Within optB88-vdW, rhombohedral Al4C3 (space group R-3m) (-4.5% uniaxial strain along [1-100], other dimensions held) is found to have a calculated energy band gap of 1.04 eV. When unstrained Al4C3 (R-3m) is measured, the band gap is 3.0 eV (approximate value). Within LDA, Cu2ZrP2 (space group P-3m1) (+4.5% uniaxial strain along [0001], other dimensions held) is found to have a lowest zone-centre optic mode frequency (negative when imaginary) of 105.8 cm^-1. Within r²SCAN, CsTlInNbTe4 (space group I222, orthorhombic) (remark: without LO-TO splitting) is found to have a top zone-centre optical mode of 269 cm^-1. Cd4Al3GaAs4O4 (space group P1) was studied in r²SCAN, where its electron band mass equals 0.12 mₑ. LaZr2Ga2 (space group I4/mmm, tetragonal) was studied in PET-OMat-S (machine-learned potential), where its bulk modulus equals 71 GPa. W3MoN4 (space group P3m1) was studied in AM05, where its calculated energy band gap equals 0.00 eV. L12 ZrAl3 was studied in PET-OMAD-S (machine-learned potential), where its average volume per atom equals 16.9 Å³ per atom. In experiments on ZrAl3 (I4/mmm), the volume is 17.34 Å³/atom (diffraction). Within PET-OMat-S (machine-learned potential), Li2Be2PSb (space group P4mm) is found to have a single-crystal elastic constant C44 of 36.75 GPa, a Hill-averaged Poisson ratio of 0.246, a polycrystalline longitudinal sound velocity of 5.374 km/s, a transverse elastic wave velocity in the polycrystal of 3.120 km/s and a θD from the mean sound velocity of 414.3 K. Within r2SCAN+rVV10, TaPdCu (space group P-6m2, hexagonal) is found to have an enthalpy of formation of -0.16 eV per atom. Within LDA, Ca4YScS6 (space group C2/m, monoclinic) (fixed Ca4YScSe6 cell) is found to have a near-Fermi-level density of states (DOS, window half-width ≈ 0.4 eV) of 0.432 states/eV per atom. InBi (space group I4/m) was studied in HSE06, where its calculated energy band gap equals 0.00 eV. Within rSCAN, BaTiP2O8 (space group P-3m1, trigonal) is found to have a calculated lowest direct band-gap energy E_dir of 3.051 eV. CoCuAu8 (space group Cmmm, orthorhombic) was studied in PET-OMat-S (machine-learned potential) (remark: not the ground state; doubtful: it relaxed to a cell whose proportions differ from the given one's by over 8%; without LO-TO splitting), where its top zone-centre optical mode equals 187 cm^-1. Ba2CoIr3As4 (space group C222) was studied in GGA-PBEsol (remark: doubtful: it relaxed to a cell whose proportions differ from the given one's by over 8%), where its magnetization M equals 0.01 μB per atom. Within evGW0+BSE, CuBC4N4 (space group P-43m) (-3% uniaxial strain along [001]) is found to have a binding energy of the first direct exciton of 1.562 eV, an optical gap (lowest bright exciton) of 4.303 eV and an index of refraction at 589 nm (excitons included) of 1.814. K2GaH5 (space group P4/mmm, tetragonal) was studied in BLYP, where its average electronic part of the relative permittivity equals 3.360 and its static refractive index n(0) averaged over directions equals 1.833.